When Au32N (Pm-3m, no. 221) (NM calculation) is calculated with r²SCAN, the mean atomic volume is 17.4 Å3/atom.

We ran r2SCAN+rVV10 on NaYSe2 (R-3m, no. 166) and found that its mean atomic volume is 25.1 Å3/atom.

When Mo24Si7P (Im-3, no. 204) is calculated with r²SCAN, the mean atomic volume is 14.5 Å3/atom.

When SrCo6O11 (P6_3/mmc, no. 194) is calculated with r²SCAN, the mean atomic volume is 9.3 Å3/atom.

When theta-Al2O3 is calculated with r2SCAN+rVV10, the mean atomic volume is 9.3 Å3/atom. When it is measured, the volume is 9.37 Å³/atom (diffraction).

We ran r²SCAN on YTh3 (C2/m, no. 12) and found that its mean atomic volume is 32.2 Å3/atom.

We ran r²SCAN on LiPdCu (P4mm, no. 99) and found that its mean atomic volume is 12.6 Å3/atom.

We ran BEEF-vdW on NiIr2 (Immm, no. 71) and found that its mean atomic volume is 13.5 Å3/atom.

When La7Ga16MoO36 (Cm, no. 8) is calculated with r²SCAN, the mean atomic volume is 12.8 Å3/atom.

When Be8Sn8BiAs12P3 (C2, no. 5) is calculated with r2SCANh, the mean atomic volume is 22.1 Å3/atom.

When MgHf4N5 (I4/m, no. 87) is calculated with r²SCAN, the mean atomic volume is 11.3 Å3/atom.

When Mo3N2 (R-3m, no. 166) is calculated with HSE06+D3, the mean atomic volume is 10.7 Å3/atom.

When Sc4Pt2GeAs (Pm) is calculated with r²SCAN, the mean atomic volume is 19.1 Å3/atom.

When SrGeO3 (P-1, no. 2) is calculated with r²SCAN, the mean atomic volume is 15.1 Å3/atom. Experimentally, SrGeO3 (C2/c) has a volume of 15.91 Å³/atom (293 K, diffraction).

We ran HSE06 on Ga5P3Te3 (Pc, no. 7) and found that its mean atomic volume is 24.9 Å3/atom.

When Bi15Sc16MoS48 (R3, no. 146) is calculated with r²SCAN, the mean atomic volume is 23.7 Å3/atom.

We ran r2SCAN+rVV10 on polydymite (Ni3S4) and found that its mean atomic volume is 14.7 Å3/atom. In the lab, it shows a volume of 16.05 Å³/atom (diffraction).

We ran r2SCAN+rVV10 on SrAg6Ga2 (P4/mmm, no. 123) and found that its mean atomic volume is 19.3 Å3/atom.

When BaSrCaIn6O12 (P-6) is calculated with r²SCAN, the mean atomic volume is 13.4 Å3/atom.

When Fe2Co3Ge (Cmmm, no. 65) is calculated with r²SCAN, the mean atomic volume is 11.6 Å3/atom.

We ran HSE06 on ZnBeGe2N4 (Pmn2_1, no. 31) and found that its mean atomic volume is 10.2 Å3/atom.

When HfNi2Si2 (I4/mmm, no. 139) is calculated with r²SCAN, the mean atomic volume is 13.3 Å3/atom.

We ran r²SCAN on Ag3BeTe4 (I-42m, no. 121) and found that its mean atomic volume is 28.6 Å3/atom.

When Cd5Te4Se (P3m1, no. 156) is calculated with r2SCAN+rVV10, the mean atomic volume is 33.3 Å3/atom.